Simulation summary

r2SCAN predicts that Sn3Pb2Si3 in P3m1 (+1% biaxial strain in the (10-10) plane) has an atomic volume of 31.0 Å3/atom. PBEsol+D3 gives trigonal CsSnO6I in P312 an atomic volume of 18.3 Å3/atom. HSE06 gives Hf2Sn in P63/mmc an atomic volume of 21.4 Å3/atom. r2SCAN predicts that rhombohedral ZnCd4S2Te3 in R3m has an atomic volume of 29.8 Å3/atom. r2SCAN+rVV10 gives orthorhombic PtPdGeSi in Pmn2_1 an atomic volume of 15.5 Å3/atom. r2SCAN gives orthorhombic NbRuRhPt in Pmmm an atomic volume of 14.8 Å3/atom. LDA predicts that Sr2CdO2Br2 in C2/m has an atomic volume of 21.7 Å3/atom. HSE06 gives hexagonal Ca3SeC3 in P-6m2 ((0001) in-plane biaxial strain of +2%) an atomic volume of 19.7 Å3/atom. PBEsol predicts that rhombohedral Hg2Zn3Se4Te in R3m ((0001) in-plane biaxial strain of +1%) has an atomic volume of 26.3 Å3/atom. rVV10 predicts that HfPt4Se9Te in P3m1 has an atomic volume of 23.2 Å3/atom. rigid-ion Morse (force field) gives orthorhombic ordered Ge0.75Si0.25O2 in Cmmm an atomic volume of 9.1 Å3/atom. r2SCAN+SOC gives monoclinic SrCaPt2Ga in C2 an atomic volume of 22.4 Å3/atom. PET-OMat-S (machine-learned potential) gives orthorhombic Ga2TiO5 in Cmcm an atomic volume of 11.6 Å3/atom. PBEsol predicts that tetragonal Al2Y in I4/mmm has an atomic volume of 20.5 Å3/atom. r2SCAN+D3(BJ) gives Ti2WMoS2Se6 in Pmm2 an atomic volume of 20.5 Å3/atom. PBEsol gives tetragonal Co2FeSn in P4/mmm an atomic volume of 12.9 Å3/atom. r2SCAN gives ε-Bi2O3 in Pccn (+1.5% biaxial strain in the (100) plane) an atomic volume of 18.4 Å3/atom. As measured, unstrained Bi2O3 (Pccn) has a volume of 17.62 Å³/atom (293 K, diffraction). vdW-DF3-opt1 gives rhombohedral CoPt2Al4 in R-3m an atomic volume of 14.7 Å3/atom. vdW-DF-cx predicts that monoclinic Fe2Bi2O7 in C2/m has an atomic volume of 15.3 Å3/atom. HSE06 gives W3Ta in Pmm2 an atomic volume of 16.6 Å3/atom. r2SCAN+D3(BJ)-ATM gives tetragonal YGaV2O8 in I-4 an atomic volume of 10.7 Å3/atom. HSE06 predicts that tetragonal ZnGa2SiAs4 in I-42m has an atomic volume of 22.3 Å3/atom. r2SCAN predicts that orthorhombic Pb2TiSe2S2 in Fmm2 has an atomic volume of 30.5 Å3/atom. HSE06 predicts that orthorhombic BaSr3H4N4 in Imm2 has an atomic volume of 15.9 Å3/atom.